DFT results

crystal; symmetry; system; method; remark; result; measured
W2MoSi6; C222; -; PET-OMAD-S+D3(BJ) (machine-learned potential); -; volume 12.9 Å³ per atom; -
Ge3Si3N8; P-6; substitutional O on the N site (next to 3 Si), site fraction 1/16; DFT-LDA; doubtful; "net spin moment of the cell 0.002 μB; largest spin moment on one atom 0.000 μB"; -
Cd2PI; P3m1; (11-20) surface, 8.7 Å film; HSE06@PBE; -; theoretical band gap 2.06 eV; -
Nb3MoCN2; I4mm; neutral antisite N on the C sublattice, 35 atoms per supercell, pure elements as reference; PET-MAD-S 1.6 (machine-learned potential); -; formation energy -1.26 eV; -
GeSi3; Fmm2; -; GGA-PBEsol; doubtful: the gap is so narrow that the bands may be crossed or inverted; theoretical band gap 0.03 eV; -
CrAu3 (1 1 1) surface; Pm-3m; 4.7-Å-thick slab; GGA-PBEsol; -; surface energy 1.09 J/m²; -
InGa2N3 (1 0 0) surface; Cmc2_1; 9.9-Å-thick slab; HSE06@PBE; -; theoretical smallest direct gap 2.347 eV; -
YAl2Ge2; P-3m1; neutral Al-on-Y antisite, 30-atom cell; DFT-LDA; -; density of states within about 0.4 eV of the Fermi level 0.287 states/eV per atom; -
GeAsSe; -; substitutional Ga on the Ge site (site 2 of 2) in a sheet, site fraction 1/8; MACE-MPA-0 (machine-learned potential); -; substitution energy -0.44 eV; -
FePtNi2 (1 1 0) surface; Pmmm; 6.4-Å-thick slab; r2SCAN meta-GGA; -; "density of states within about 0.2 eV of the Fermi level 0.827 states/eV per atom; spin polarisation near the Fermi level -62.55 %; largest spin moment on one atom 3.270 μB"; -
WMoSe4; P-6m2; neutral Se-site vacancy (next to 3 Mo), calculated in a cell of 24 atoms; HSE06 hybrid DFT; -; "theoretical widest gap near the Fermi level 0.636 eV; theoretical gap between filled and empty levels 0.636 eV"; Mo0.5W0.5Se2 (monolayer, P63/mmc): optical gap 1.63 eV (monolayer, 12 K, photoluminescence)
D022 VNi3; I4/mmm; -; GGA-PBE; -; "lattice constant a 3.529 Å; lattice constant c 7.214 Å; density 8.391 g/cm³; mean distance to the nearest neighbour 2.496 Å; shortest distance between two atoms 2.496 Å"; a = 3.54, c = 7.22 Å (diffraction)
PbSi4CGe4; Imm2; substitutional Sb on the Ge site (site 1 of 4), 5% Sb doping; DFT-LDA; -; density of states within about 0.4 eV of the Fermi level 0.184 states/eV per atom; -
ZrP2 (0 1 0) surface; Pnma; 3.5-Å-thick slab; RPBE; -; work function 4.16 eV; -
YbSi; Cmcm; -; r2SCAN meta-GGA; doubtful: two programs disagree under PBEsol; "density of states within about 0.2 eV of the Fermi level 0.324 states/eV per atom; mean Fermi velocity 3.859 10⁵ m/s"; -
La3Pd3As4; I-43d; -; optB88-vdW; -; density of states within about 0.4 eV of the Fermi level 0.768 states/eV per atom; -